Computed values

Ga2AlP3 (I-4m2), at 8 gigapascals
functional: GW (G₀W₀@PBE)
calculated VBM–CBM gap: 2.12 eV

CdSnMgO3 (Pmm2), at 12 gigapascals
functional: HSEsol
calculated VBM–CBM gap: 0.79 eV

MgLa2P2Te (P-6m2)
functional: DFT (PBE)
calculated VBM–CBM gap: 1.31 eV

Cd5HgZn2Se8 (P3m1)
functional: HSE06@PBE
calculated VBM–CBM gap: 0.92 eV

Ba2PCl (R-3m), +0.8% uniaxial strain along [11-20]
functional: HSE06@PBE
calculated VBM–CBM gap: 1.82 eV

W2TiGeSi5 (I4mm)
functional: RPBE
calculated VBM–CBM gap: 0.00 eV

Ga6P5As (Cm)
functional: HSE06@PBE
calculated VBM–CBM gap: 1.28 eV

ordered Si0.5Ge0.5C7 (Imm2), ε_biax = +3% in the (001) plane, all other strains zero
functional: vdW-DF2
calculated VBM–CBM gap: 2.03 eV

CsRbPtCl6 (F-43m)
functional: HSE06@PBE
calculated VBM–CBM gap: 3.34 eV

ordered In0.25Al0.75N (Cm), uniaxial strain ∥ [010]: +3%, transverse dimensions constant
functional: HSE06@PBE
calculated VBM–CBM gap: 3.41 eV

GeSe2 (Fdd2)
functional: rev-vdW-DF2
calculated VBM–CBM gap: 1.27 eV
experimental value: GeSe2 (amorphous): optical gap 2.18 eV (298 K, Tauc gap)

spinel Si3N4
functional: HSE06 hybrid DFT
calculated VBM–CBM gap: 4.68 eV
experimental value: band gap 4.8 eV (cubic spinel, powder, soft X-ray absorption and emission spectroscopy)

Ba2BiTaO6 (P4/mmm)
functional: HSE06 hybrid DFT
calculated VBM–CBM gap: 0.00 eV
experimental value: Ba2BiTaO6 (R-3): band gap 3.2 eV (film, 40 nm, optical absorption)

α-GaPO4 (P3121), -0.75% isotropic strain within the (0001) plane
functional: HSE06@PBE
calculated VBM–CBM gap: 6.34 eV
experimental value: unstrained GaPO4 (P3121): band gap 7.1 eV

AlSb
functional: r2SCAN meta-GGA
calculated VBM–CBM gap: 1.49 eV
experimental value: band gap 1.6 eV (sphalerite, 298 K)

GaTe (P63/mmc), lattice parameters set to GaSe values
functional: PBE+D4
calculated VBM–CBM gap: 0.00 eV
experimental value: unstrained GaTe (layered, C2/m): band gap 1.66 eV (300 K)

ordered Zr0.25Ti0.75O2 (C222)
functional: DFT (PBE)
calculated VBM–CBM gap: 2.23 eV

tetragonal ZrOS, -3% uniaxial deformation along [110]
functional: DFT-LDA
calculated VBM–CBM gap: 0.49 eV

Li2Ni2CS (P4mm)
functional: DFT (PBEsol)
calculated VBM–CBM gap: 0.00 eV

GaAsP2Te6 (R3)
functional: r2SCAN+rVV10
calculated VBM–CBM gap: 0.32 eV

YAlO3 (R-3c), -1% isotropic strain within the (0001) plane
functional: DFT-LDA
calculated VBM–CBM gap: 5.15 eV

Zr2N2O (P21/m), +3% isotropic strain within the (001) plane
functional: PBE0@PBE
calculated VBM–CBM gap: 3.00 eV

NaBaTiNbO6 (F-43m)
functional: WC
calculated VBM–CBM gap: 1.64 eV

TiPtSi2 (Pmn21)
functional: DFT (PBE)
calculated VBM–CBM gap: 0.00 eV